Calculated properties

Q: What does LAK give for Ge2HfO8Zr (space group I-4, No. 82)?
A: The effective mass of electrons is 1.03 mₑ.

Q: What does PBE give for Sc3YGaN5 (space group R3m)?
A: The atomic volume is 11.8 Å³ per atom.

Q: What does MACE-MPA-0 (machine-learned potential) give for the Hf-Pt-Ga compound Hf2PtGa (space group Pmmm, No. 47)?
A: The B0 is 140 GPa.

Q: What does PBE give for simple cubic Sb (at a pressure of 1.5 GPa)?
A: The a-axis length is 3.084 Å, the ρ_calc is 6.891 g/cc, the average nearest-neighbor distance is 3.084 Å, the shortest Sb–X distance (X in the first shell) is 3.084 Å, the first-shell Sb bond distance (max.) is 3.084 Å and the relative volume change is -2.629 %.
In experiments on Sb (Pm-3m) at ambient pressure, a = 3.16 Å (diffraction). In experiments on Sb (hexagonal, R-3m) at ambient pressure, the density is 6.69 g/cm³ (293 K).

Q: What does WC give for the Zr-V-Fe compound Zr2V3Fe (space group R-3m, No. 166)?
A: The N(E) within ~0.2 eV of EF is 0.957 states/eV per atom.

Task: estimate the PBEsol result for Ge3Ni3PtSi (space group Pm, No. 6) (-3.6% biaxial strain parallel to (001), zero out-of-plane strain).
Answer: average nearest-neighbor distance 2.301 Å, shortest Pt–X distance (X in the first shell) 2.317 Å and first-shell Pt bond distance (max.) 2.741 Å

Q: What does PET-OMat-S (machine-learned potential) give for NaLiI6O16 (space group P-4) (at 5 GPa)?
A: The atomic volume is 13.8 Å³ per atom.

Task: estimate the PBEsol result for CN3V2W2 (space group Pmm2, No. 25).
Answer: atomic volume 9.4 Å³ per atom

Q: What does HSE06@PBE give for rh-In2O3?
A: The calculated minimum direct band gap is 2.652 eV.
Experimentally, In2O3 (Ia-3) has an optical gap of 3.75 eV (direct, undoped).

Q: What does PBE give for Nd2CrB4 (space group Ibam)?
A: The a-axis length is 8.282 Å, the lattice parameter b is 10.73 Å and the cell length c is 5.385 Å.

Task: estimate the LDA result for the Li-Mg compound Li2Mg (space group Fd-3m, No. 227).
Answer: formation enthalpy -0.01 eV/atom

Q: What does PBEsol give for zirconium titanium nickel silicide (ZrTiNiSi3) (space group Amm2, No. 38)?
A: The a-axis length is 3.595 Å, the lattice parameter b is 3.719 Å, the cell length c is 13.27 Å, the ρ_calc is 5.281 g/cc and the average nearest-neighbor distance is 2.528 Å.

Q: What does MACE-MPA-0+D3(BJ) (machine-learned potential) give for indium gallium aluminum oxide (InGa2AlO6) (space group R3, No. 146) (-1% uniaxial deformation along [11-20])?
A: The total energy per atom referenced to zero strain is 0.852 meV/atom and the applied uniaxial stress (σ > 0 for tension) is -2.630 GPa.

Q: What does HSE06 give for O4PbSi (space group Cmmm, No. 65)?
A: The calculated band-gap energy is 1.83 eV.

Q: What does HSE06@PBE give for ordered Hf0.75Zr0.25O2 (space group Amm2, No. 38)?
A: The calculated band-gap energy is 6.38 eV.

Task: estimate the PBE+D3(BJ) result for 2H-AlN (+1.6% biaxial strain parallel to (10-10), zero out-of-plane strain) (remark: without LO-TO splitting).
Answer: ω_max(Γ) 698 cm-1
When AlN (F-43m) is measured, the highest zone-centre phonon is 646 cm⁻¹ (film, infrared spectroscopic ellipsometry).

Task: estimate the PBEsol result for rubidium tungsten oxide (Rb2WO4) (space group C2/m, No. 12) (ε_biax = +0.75% in the (001) plane).
Answer: total energy per atom referenced to zero strain 0.238 meV/atom and average in-plane normal stress (+ tensile, − compressive) 0.419 GPa

Q: What does Stillinger-Weber (force field) give for S2SeZn3 (space group P3m1, No. 156)?
A: The atomic volume is 20.9 Å³ per atom.

Task: estimate the PBE result for the Co-Pd compound Co3Pd (space group C2/m, No. 12) (constrained to the Co3Cu lattice).
Answer: N(E) within ~0.2 eV of EF 0.986 states/eV per atom, average vF 3.101 10⁵ m/s, spin polarization P close to the Fermi level -72.19 % and maximum atom-resolved spin moment 1.765 Bohr magnetons

Q: What does LDA give for magnesium zinc selenide (MgZn2Se3) (space group P3m1, No. 156)?
A: The formation enthalpy is -0.79 eV/atom.

Q: What does PBE+D3 give for NaSb2Te4Tl (space group C2/m, No. 12)?
A: The atomic volume is 32.7 Å³ per atom.

Task: estimate the HSE06@PBE result for B2BaO6Zr (space group R-3, No. 148) (ε_biax = -1% in the (0001) plane).
Answer: calculated band-gap energy 6.68 eV

Q: What does PBEsol give for indium aluminum oxide (InAlO3) (space group R3c, No. 161) (remark: doubtful: it includes the strain energy of another functional's geometry)?
A: The formation enthalpy is -2.31 eV/atom.

Q: What does PET-MAD-S 1.6 (machine-learned potential) give for CNTaW (space group R3m, No. 160) (remark: without LO-TO splitting)?
A: The ω_max(Γ) is 726 cm-1.

Task: estimate the PBEsol+D3(BJ) result for a 2D sheet of tin sulfide (SnS2) (under an in-plane biaxial strain of +4.5%) (remark: doubtful).
Answer: hole effective mass (harmonic mean over directions) 1.883 mₑ

Q: What does HSE06@PBE give for InTe (space group R3m)?
A: The calculated band-gap energy is 0.70 eV.
In experiments on InTe (I4/mcm), the band gap is 0.22 eV (polycrystal, optical absorption).

Task: estimate the MACE-MPA-0 (machine-learned potential) result for tungsten titanium oxide (WTiO4) (space group I-4m2, No. 119) (remark: doubtful: it relaxed to a cell whose proportions differ from the given one's by over 8%).
Answer: atomic volume 12.7 Å³ per atom

Task: estimate the PBEsol result for Ag2GeNiO4 (space group Pmm2, No. 25) (ε_biax = +2% in the (001) plane).
Answer: a-axis length 2.903 Å, lattice parameter b 3.839 Å, cell length c 8.482 Å, ρ_calc 7.221 g/cc, average nearest-neighbor distance 2.026 Å and shortest O–X distance (X in the first shell) 1.867 Å

Q: What does PBE give for alpha-quartz GeO2 (space group P3221, No. 154) (ε_biax = -1.2% in the (0001) plane)?
A: The a-axis length is 5.027 Å, the cell length c is 5.801 Å, the ρ_calc is 4.106 g/cc, the average nearest-neighbor distance is 1.765 Å, the shortest O–X distance (X in the first shell) is 1.765 Å and the first-shell O bond distance (max.) is 1.771 Å.
In experiments on unstrained GeO2 (hexagonal, α-quartz type, P3121), the density is 4.228 g/cm³. In experiments on unstrained GeO2 (α-quartz type, P3221), a = 4.984, c = 5.648 Å.

Q: What does PBE give for HfLaNO2 (space group Pmma, No. 51)?
A: The hole effective mass (harmonic mean over directions) is 0.620 mₑ.

Task: estimate the r²SCAN result for P2SZn4 (space group P4/mmm, No. 123).
Answer: N(E) within ~0.2 eV of EF 0.256 states/eV per atom

Task: estimate the PET-MAD-S 1.6 (machine-learned potential) result for ordered Si0.5Ge0.5 (space group Ama2, No. 40) (+1.6% strain along the [100] axis, no transverse cell relaxation).
Answer: total energy per atom referenced to zero strain 2.452 meV/atom and applied uniaxial stress (σ > 0 for tension) 2.261 GPa